Computed values

optB88-vdW predicts that Al substituting for Si (next to 4 Si and 8 Ti) in Ti4Si3Ge [Fmmm] (16.7% Al) has an electronic density of states near the Fermi level (within about 0.4 eV) of 0.614 states/eV per atom.

DFT-PBE gives MgZn2HgSe4 [Pmm2] (remark: doubtful) a hole eff. mass (directional harmonic avg.) of 0.594 m_e.

PBE+D3 predicts that the (100) surface of ε-Ag3Sn [Pmmn] (7.3 Å film) has a calculated band gap of 0.00 eV. Experimentally, bulk Ag3Sn (Pmmn) has a band gap of 0 eV (a metal, no gap).

DFT-PBE gives a chalcopyrite copper gallium diselenide(110) slab (slab thickness = 6.0 Å) a mean NN distance of 2.392 Å, a slab thickness between the outermost nuclei of 4.607 Å and a minimum interatomic distance of 2.358 Å.

DFT-PBEsol gives Fe3C [R-3c] an average volume per atom of 9.6 Å³/atom. As measured, Fe3C (Pnma) has a volume of 9.69 Å³/atom (260 K, diffraction).

r²SCAN+D3(BJ)-ATM gives a neutral Al-on-Ga antisite defect (AlGa) (site 1 of 3) in ordered Ga0.5Al0.5N [Cm] (48-atom supercell, referenced to the pure elements) an E_f of -1.95 eV.

TPSS predicts that a neutral Ge vacancy defect (VGe) in ordered Ge0.5Si0.5O2 [I-4] (calculated in a cell of 30 atoms) has a calculated max. energy gap near E_F of 3.735 eV and a calculated energy gap between occupied and unoccupied states of 3.735 eV.

DFT-r2SCAN predicts that a neutral Hf vacancy defect (VHf) (next to 4 C and 2 N) in Hf2CN [P4/mmm] (calculated in a cell of 32 atoms) has an electronic density of states near the Fermi level (within about 0.4 eV) of 0.186 states/eV per atom.

PBE+D3 predicts that Cl replacing Se (ClSe) (site 2 of 8) in InGa5Al2Se8 [P3m1] (with 4.17% chlorine) (remark: doubtful) has a net spin magnetic moment per cell of 0.408 μ_B and a highest spin magnetic moment among all atomic sites of 0.060 μ_B.

DFT-HSE06 gives BVS4 [I-4] a calculated min. direct gap of 1.492 eV.

DFT-r2SCAN predicts that a rutile hafnium oxide(110) slab (slab thickness = 3.5 Å) has a γ_surf of 2.28 J/m².

GFN1-xTB (tight binding) predicts that As substituting for Ge (site 2 of 4) in Ge4Si3C [R3m] (1 in 16) has an electronic density of states near the Fermi level (within about 0.4 eV) of 0.163 states/eV per atom.

DFT-PBEsol predicts that L11 NiCu has a length of lattice vector a of 2.471 Å, a unit cell dimension c of 12.19 Å, a mass per unit volume of 9.451 g cm⁻³, a mean NN distance of 2.471 Å and a minimum interatomic distance of 2.471 Å.

DFT-PBEsol predicts that Pb replacing Zr (PbZr) (next to 2 C and 4 N) in Zr4CN3 [Pm-3m] (with 25% lead) has a length of lattice vector a of 4.694 Å, a ⟨d_NN⟩ (dopant site, 6-fold coordination) of 2.347 Å and a relative variation of the volume per atom of 7.565 %.

MACE-MPA-0 (machine-learned potential) predicts that Pt2GeSi [Pmn21] has an average volume per atom of 16.0 Å³/atom.

LDA (VWN) predicts that rock-salt nickel oxide (remark: not the ground state) has an electronic density of states near the Fermi level (within about 0.4 eV) of 0.978 states/eV per atom and a highest spin magnetic moment among all atomic sites of 0.000 μ_B. Experiment gives it an ordered moment of 1.81 μB (single crystal, for Ni, form factor extrapolated to Q = 0, neutron diffraction).

DFT-PBE predicts that a HfWC(11-20) slab [P3m1] (slab thickness = 7.8 Å) has a γ_surf of 2.93 J/m².

DFT-PBEsol predicts that a neutral C vacancy defect (VC) in cubic dititanium carbide (calculated in a cell of 24 atoms) has an electronic density of states near the Fermi level (within about 0.4 eV) of 0.726 states/eV per atom.

DFT-r2SCAN predicts that Ti replacing Zr (Ti_Zr) in MgCu2-type ZrV2 (with 12.5% titanium) has a length of lattice vector a of 7.310 Å, a ⟨d_NN⟩ (dopant site, 16-fold coordination) of 3.005 Å and a relative variation of the volume per atom of -1.069 %.

DFT-r2SCAN predicts that a (110) film of TaNi2 (about 11 Å thick) has an electronic density of states near the Fermi level (within about 0.2 eV) of 0.538 states/eV per atom.

RPBE gives tungsten trioxide [P4/nmm] a calculated max. energy gap near E_F of 0.538 eV and a calculated energy gap between occupied and unoccupied states of 0.538 eV. Experiment gives WO3 (P21/c) a band gap of 2.75 eV (crystalline).

DFT-HSE06 gives an ultrathin sheet of GeTiO3 [R-3] (2L) (remark: doubtful: the cells may differ in a second way, such as a distortion that only some of them made, so their differences needn't come from the stated change) a calculated min. direct gap of 2.494 eV.

r²SCAN+D3(BJ)-ATM gives an antifluorite rubidium selenide(110) slab (slab thickness = 5.7 Å) a calculated min. direct gap of 2.103 eV.

vdW-DF2 gives Bi substituting for Hf in HfTe2 [P-3m1] (1 in 9) (remark: doubtful: it includes the strain energy of another functional's geometry) a ΔE_sub of 1.85 eV.

r²SCAN+D3(BJ) predicts that an ultrathin sheet of ZrPtS2Se2 [Pm] (number of layers: 1) has a mean NN distance of 2.468 Å, a vertical height h between the lowest and highest atoms of 3.205 Å, a length of lattice vector a of 3.661 Å and a unit-cell parameter b of 6.066 Å.

MACE-MPA-0+D3(BJ) (machine-learned potential) gives ordered In0.5Ga0.5Sb [Pmn21] an enthalpy of formation of -0.08 eV/atom.

DFT-PBE predicts that Fe3Ni2 [Fmmm] has a net spin moment of 1.74 μB/atom. In the lab, Fe0.6Ni0.4 (alloy, Fm-3m) shows a saturation moment per atom of 1.8 μB (experimental value quoted from Swartzendruber et al.).

DFT (LDA) gives C replacing N (CN) (site 4 of 6) in InAl5N6 [P3m1] (with 5.56% carbon) a length of lattice vector a of 3.149 Å, a unit cell dimension c of 15.48 Å, a ⟨d_NN⟩ (dopant site, 4-fold coordination) of 2.038 Å and a relative variation of the volume per atom of 0.473 %.

DFT-r2SCAN predicts that a Ni3Sn4(110) slab [C2/m] (slab thickness = 7.7 Å) has an electronic density of states near the Fermi level (within about 0.2 eV) of 0.635 states/eV per atom.

HSE06@PBE predicts that lithium antimonide [Immm] has a calculated band gap of 1.18 eV. In the lab, Li3Sb (hexagonal, P63/mmc) shows a band gap of 1.0 eV (n-type).

DFT-PBE predicts that the (100) surface of Te5Se [P2] (11.6 Å film) has a mean NN distance of 2.707 Å, a slab thickness between the outermost nuclei of 10.38 Å and a minimum interatomic distance of 2.612 Å.

DFT (LDA) predicts that an ultrathin sheet of δ-gallium selenide (4L) has an ionization energy of 5.46 eV. Experiment gives GaSe (phase not stated) an ionisation energy of 5.4 eV.